DFT results

[DFT (PBEsol)] Pd2TeSe3 (P21): V/N = 20.5 Å³/atom
[r2SCAN meta-GGA] alpha-CsSnI3 (Pm-3m): V/N = 48.7 Å³/atom [expt.: CsSnI3 (Pnma): volume = 43.59 Å³/atom (300 K, diffraction)]
[PET-OMat-S (machine-learned potential)] Ag3 Ni3 Sn2 (No. 38), -2% isotropic strain within the (001) plane: V/N = 16.0 Å³/atom
[MACE-MPA-0 (machine-learned potential)] B3 Co1 Ni2 (No. 63): V/N = 7.9 Å³/atom